Simulation summary

[DFT-PBEsol] TiMoCo (0 1 0) surface in Ima2, 5.8 Å film: calculated bandgap = 0.00 eV
[PBE0@PBE] MoSeTe in P-3m1: calculated bandgap = 1.53 eV
[PBE0@PBE] HfSiO4 in Cmmm, (010) surface, 9.8 Å film: calculated bandgap = 3.70 eV; vs lab value: bulk HfSiO4 (amorphous): band gap = 6.0 eV
[DFT-r2SCAN] L12 Co3Pt (1 1 1) surface, 4.2 Å film: calculated bandgap = 0.00 eV
[HSE06@PBE] Y2OTe2 (11-20) surface in P-6m2, 4.0 Å film: calculated bandgap = 1.68 eV
[rVV10] tin monosulfide (SnS) in Pnma: calculated bandgap = 0.67 eV; vs lab value: band gap = 1.09 eV (orthorhombic (GeS-type, Pnma), single crystal, 300 K, optical absorption)
[vdW-DF-cx] LiLa2TaO6 (0 1 0) surface in P2_1/c, 11.5 Å film: calculated bandgap = 3.51 eV
[PBE0@PBE] CdZnSSe in R3m: calculated bandgap = 2.87 eV; vs lab value: Cd0.5Zn0.5S0.5Se0.5 (wurtzite, P63mc): band gap = 2.45 eV (film, 300 K, optical transmission)
[LAK] RbO in Immm: calculated bandgap = 2.11 eV
[DFT-PBE] Cd2Zn3S3Te2 (11-20) surface in R3m, 8.4 Å film: calculated bandgap = 1.49 eV
[HSE06@PBE] Hf2ZrS6 in P-31m: calculated bandgap = 1.71 eV
[DFT-PBEsol] TiVO4 in Pmn21 (remark: doubtful: the gap is so narrow that the bands may be crossed or inverted): calculated bandgap = 0.07 eV
[DFT-PBE] AlBN2, (11-20)-cut slab, about 8 Å thick ({110} on the underlying cubic axes), with Sc for the outermost Al: calculated bandgap = 1.80 eV
[r2SCAN+rVV10] YbSi in Cmcm (remark: 4f levels left out): calculated bandgap = 0.00 eV
[HSE06@PBE] ordered WSe1.5S0.5 in Cm, free-standing 2D crystal, 1 layer: calculated bandgap = 2.12 eV
[WC] Ni6GeSi in P4/mmm: calculated bandgap = 0.00 eV
[DFT-PBEsol] Ni3Sn (1 0 0) surface in Pmmn, 10.5 Å film: calculated bandgap = 0.00 eV; vs lab value: bulk Ni3Sn (P63/mmc): band gap = 0 eV (metallic, no gap)
[DFT-r2SCAN] LaScTa2O8 in I-4: calculated bandgap = 4.29 eV
[HSE03] CdBiS2Br in C2/m: calculated bandgap = 2.36 eV
[DFT-HSE06] ordered AlSe0.5S0.5, free-standing 2D crystal: calculated bandgap = 2.79 eV
[DFT-PBEsol] HfZrN2 in P-6m2, (11-20) surface, 7.9 Å film: calculated bandgap = 0.00 eV
[DFT-PBE] Nb2CoCuSn2 (11-20) surface in P3m1, 8.7 Å film: calculated bandgap = 0.00 eV
[SCAN] HfZr2TiS8, free-standing 2D crystal: calculated bandgap = 1.14 eV
[revPBE+D3(BJ)] Cd2ZnSe2Te in P1: calculated bandgap = 0.78 eV
[DFT-PBEsol] ZrNiGe2 (1 0 0) surface in Pmn2_1, 7.9 Å film: calculated bandgap = 0.00 eV
[HSEsol] Ge2N2O, (110)-cut slab, about 9 Å thick, with As for the outermost N: calculated bandgap = 0.94 eV
[DFT-PBEsol] Mg2SSe in P4/mmm, (110) surface, 8.0 Å film: calculated bandgap = 2.28 eV
[PBE0@PBE] ordered In0.4Ga0.6As (1 0 0) surface in C2, 18.5 Å film: calculated bandgap = 2.01 eV; vs lab value: In0.4Ga0.6As (alloy, F-43m): band gap = 0.9 eV (polycrystal, direct, n-type, extrapolated to 0 K, optical absorption)
[PBE+D3(BJ)] cubic CsO4Cl (remark: doubtful: the cell's symmetry or starting geometry may have kept it from a lower structure): calculated bandgap = 5.19 eV
[HSE03] ilmenite nickel titanate in R-3 (remark: not the ground state): calculated bandgap = 3.66 eV
[HSE06@PBE] Ga2AlN3 (11-20) surface in P3m1, 9.5 Å film: calculated bandgap = 3.16 eV; vs lab value: Ga2AlN3 (alloy, P63mc): band gap = 4.09 eV (film, photoluminescence peak)
[DFT-PBEsol] TiGeO4 (0 1 0) surface in Cmmm, 9.6 Å film: calculated bandgap = 0.77 eV